Computed values

[DFT (PBEsol)] monoclinic Ge₃Si₅ in Pm: lattice parameter along the a axis = 6.764 angstrom, lattice parameter b = 3.909 angstrom, lattice constant c = 6.767 angstrom, ∠(a, c) of the conventional cell = 109.4 degrees
[DFT (PBEsol)] GaInO3 in R3, Zn substituting for In (3-fold site), 25% Zn: lattice parameter along the a axis = 5.296 angstrom, lattice constant c = 13.98 angstrom, average distance from the impurity site to the 3 nearest atoms = 1.968 angstrom, per-atom volume change ΔV/V_0 = -2.128 %
[rev-vdW-DF2] MnOF in Pnma: lattice parameter along the a axis = 11.33 angstrom, lattice parameter b = 3.718 angstrom, lattice constant c = 3.237 angstrom, density ρ = 4.381 g/cm³, avg. NN distance r_NN = 1.900 angstrom, average spacing between neighboring layers = 5.664 angstrom
[DFT (PBE)] HfZrSe4 in R-3m: lattice parameter along the a axis = 5.013 angstrom, lattice constant c = 18.38 angstrom, density ρ = 7.291 g/cm³, avg. NN distance r_NN = 2.687 angstrom, shortest interatomic distance = 2.664 angstrom
[DFT (PBEsol)] monoclinic GeSi₅N₈ in Pm, Al-for-Si substitution (AlSi) (site 3 of 5), 1 out of 10: lattice parameter along the a axis = 7.711 angstrom, lattice parameter b = 2.947 angstrom, lattice constant c = 7.774 angstrom, average distance from the impurity site to the 4 nearest atoms = 1.843 angstrom, per-atom volume change ΔV/V_0 = 1.642 %
[DFT (PBEsol)] trigonal Ga₆P₂As₃Sb in P3m1, Sn-for-Ga substitution (SnGa) (site 1 of 6), 1 out of 18: lattice parameter along the a axis = 4.018 angstrom, lattice constant c = 19.86 angstrom, average distance from the impurity site to the 4 nearest atoms = 2.628 angstrom, per-atom volume change ΔV/V_0 = 1.773 %
[DFT (r2SCAN)] monoclinic Cd₅S₂SeTe₂ in Cm: lattice parameter along the a axis = 7.589 angstrom, lattice parameter b = 4.382 angstrom, lattice constant c = 18.12 angstrom
[DFT (PBEsol)] tetragonal Cu₂S (copper(I) sulfide) in I4₁/amd, Cl-for-S substitution (ClS), 1 out of 8: lattice parameter along the a axis = 6.812 angstrom, lattice constant c = 3.805 angstrom, average distance from the impurity site to the 4 nearest atoms = 2.332 angstrom, per-atom volume change ΔV/V_0 = 0.834 %
[PBE+D3(BJ)] triclinic Sb₄Se₃Te₃ in P1̄: lattice parameter along the a axis = 4.142 angstrom, lattice parameter b = 7.133 angstrom, lattice constant c = 10.17 angstrom, density ρ = 6.279 g/cm³, avg. NN distance r_NN = 2.881 angstrom, average spacing between neighboring layers = 9.908 angstrom
[DFT (PBEsol)] cubic perovskite RbZnF3 in Pm-3m, Cd substituting for Zn, 1 in 8: lattice parameter along the a axis = 4.151 angstrom, average distance from the impurity site to the 6 nearest atoms = 2.191 angstrom, per-atom volume change ΔV/V_0 = 3.015 %
[PBE+D3(BJ)] Mo3ReS5Se3 in Pm: lattice parameter along the a axis = 5.495 angstrom, lattice parameter b = 3.166 angstrom, lattice constant c = 12.35 angstrom
[DFT (r2SCAN)] tetragonal Ca₃Hf₃Sn₂C₂ (calcium hafnium tin carbide) in P4̄m2: lattice parameter along the a axis = 4.695 angstrom, lattice constant c = 9.374 angstrom
[DFT (r2SCAN)] CrMnSb2 in Pnnm, Fe substituting for Mn, 1 in 8: lattice parameter along the a axis = 5.948 angstrom, lattice parameter b = 7.024 angstrom, lattice constant c = 4.081 angstrom, average distance from the impurity site to the 8 nearest atoms = 2.790 angstrom, per-atom volume change ΔV/V_0 = -0.842 %
[DFT (PBEsol)] orthorhombic VWMoSi₆ (vanadium tungsten molybdenum silicide) in Fmm2: lattice parameter along the a axis = 4.486 angstrom, lattice parameter b = 7.798 angstrom, lattice constant c = 13.44 angstrom, density ρ = 7.051 g/cm³, avg. NN distance r_NN = 2.566 angstrom, shortest interatomic distance = 2.555 angstrom
[DFT (r2SCAN)] CdHgS2 in P-4m2, Ga substituting for Cd, 1 in 8: lattice parameter along the a axis = 4.176 angstrom, lattice constant c = 5.894 angstrom, average distance from the impurity site to the 4 nearest atoms = 2.322 angstrom, per-atom volume change ΔV/V_0 = -0.423 %
[DFT (PBE)] Sb4PTe5, sheet, far pair: lattice parameter along the a axis = 8.378 angstrom, thickness between the outermost atoms = 7.646 angstrom, closest separation of the P atom pair = 7.497 angstrom
[DFT (PBEsol)] rhombohedral ScAlO₃ (scandium aluminate) in R32, Pb-for-Al substitution (PbAl), 1 out of 8: lattice parameter along the a axis = 5.133 angstrom, lattice constant c = 13.68 angstrom, average distance from the impurity site to the 6 nearest atoms = 2.291 angstrom, per-atom volume change ΔV/V_0 = 3.661 %
[DFT (PBEsol)] orthorhombic CrMnO₄ (chromium manganese oxide) in Cmmm: lattice parameter along the a axis = 6.206 angstrom, lattice parameter b = 6.212 angstrom, lattice constant c = 2.852 angstrom
[DFT (PBE)] orthorhombic Cd₂MgSTe₂ in Imm2, Al-for-Cd substitution (AlCd) (next to 2 S and 2 Te), 25% Al-doped, +2% (100) epitaxial strain ({100} in tetragonal indexing): lattice parameter along the a axis = 4.304 angstrom, lattice parameter b = 4.603 angstrom, lattice constant c = 19.09 angstrom, average distance from the impurity site to the 4 nearest atoms = 2.508 angstrom, per-atom volume change ΔV/V_0 = -2.175 %
[DFT (PBEsol)] rock-salt InN in Fm-3m, Se substituting for N, 1 in 16: lattice parameter along the a axis = 4.734 angstrom, average distance from the impurity site to the 6 nearest atoms = 2.569 angstrom, per-atom volume change ΔV/V_0 = 5.748 %
[DFT (PBEsol)] orthorhombic ZrN (zirconium nitride) in Immm: lattice parameter along the a axis = 3.220 angstrom, lattice parameter b = 3.222 angstrom, lattice constant c = 4.553 angstrom, density ρ = 7.400 g/cm³, avg. NN distance r_NN = 2.277 angstrom, average nearest-neighbor distance around Zr (CN = 6) = 2.277 angstrom [experiment: ZrN (NaCl type, Fm-3m): density 7.349 g/cm³ (X-ray density)]
[DFT (PBEsol)] hexagonal CdCaGeP₂ in P6₃mc: lattice parameter along the a axis = 3.954 angstrom, lattice constant c = 16.72 angstrom
[DFT (PBEsol)] rhombohedral Ge₃Si₁₁ in R3m, Ga-for-Si substitution (GaSi) (site 1 of 11), 1 out of 33: lattice parameter along the a axis = 3.891 angstrom, lattice constant c = 66.50 angstrom, average distance from the impurity site to the 4 nearest atoms = 2.404 angstrom, per-atom volume change ΔV/V_0 = 0.405 %
[DFT (PBEsol)] β-iron monoboride: lattice parameter along the a axis = 5.354 angstrom, lattice parameter b = 2.940 angstrom, lattice constant c = 3.969 angstrom, density ρ = 7.086 g/cm³, avg. NN distance r_NN = 1.958 angstrom, shortest interatomic distance = 1.791 angstrom [experiment: a = 5.501, b = 2.948, c = 4.06 Å (powder X-ray diffraction, on the paper's own axes), density 6.73 g/cm³ (orthorhombic, theoretical density)]
[DFT (r2SCAN)] orthorhombic TiMo₇ intermetallic in Cmmm, Nb-for-Mo substitution (NbMo) (site 1 of 4), 7.14% Nb-doped: lattice parameter along the a axis = 6.332 angstrom, lattice parameter b = 8.920 angstrom, lattice constant c = 4.470 angstrom, average distance from the impurity site to the 8 nearest atoms = 2.752 angstrom, per-atom volume change ΔV/V_0 = 0.879 %
[DFT (r2SCAN)] Na3CaYSe4 in P-43m: lattice parameter along the a axis = 6.519 angstrom
[DFT (PBE)] tetragonal ZrHfCN in P4/mmm: lattice parameter along the a axis = 3.271 angstrom, lattice constant c = 4.622 angstrom, density ρ = 9.931 g/cm³, avg. NN distance r_NN = 2.311 angstrom, shortest interatomic distance = 2.311 angstrom
[DFT (PBE)] rhombohedral Al₂AsSb in R3m: lattice parameter along the a axis = 4.229 angstrom, lattice constant c = 20.77 angstrom
[DFT (PBE)] PbSnSe2 in R-3m, Ga substituting for Sn, 1 in 7: lattice parameter along the a axis = 4.326 angstrom, lattice constant c = 21.26 angstrom, average distance from the impurity site to the 6 nearest atoms = 3.049 angstrom, per-atom volume change ΔV/V_0 = -0.633 %
[DFT (PBE)] monoclinic GeSi₃O₈ in P2/m, N-for-O substitution (NO) (site 4 of 4), 12.5% N-doped: lattice parameter along the a axis = 4.315 angstrom, lattice parameter b = 2.771 angstrom, lattice constant c = 8.632 angstrom, average distance from the impurity site to the 3 nearest atoms = 1.834 angstrom, per-atom volume change ΔV/V_0 = 1.730 %
[DFT (PBEsol)] tetragonal ZrZn₄P₂As₂ in P4/mmm: lattice parameter along the a axis = 3.901 angstrom, lattice constant c = 11.38 angstrom
[DFT (PBEsol)] B3 magnesium selenide: lattice parameter along the a axis = 5.936 angstrom, density ρ = 3.279 g/cm³, avg. NN distance r_NN = 2.570 angstrom, shortest interatomic distance = 2.570 angstrom [experiment: MgSe (cubic): density 4.2 g/cm³]